C4H9Cl2F3O3PSSb (P21/c): theory against experiment

Volume. Calculations give 13.3 Å³/atom with rVV10, 13.28 Å³/atom with r²SCAN+D3(BJ) and 13.32 Å³/atom with SevenNet-l3i5+D3(BJ) (machine-learned potential). Experiment gives 13.84 Å³/atom (193 K, diffraction).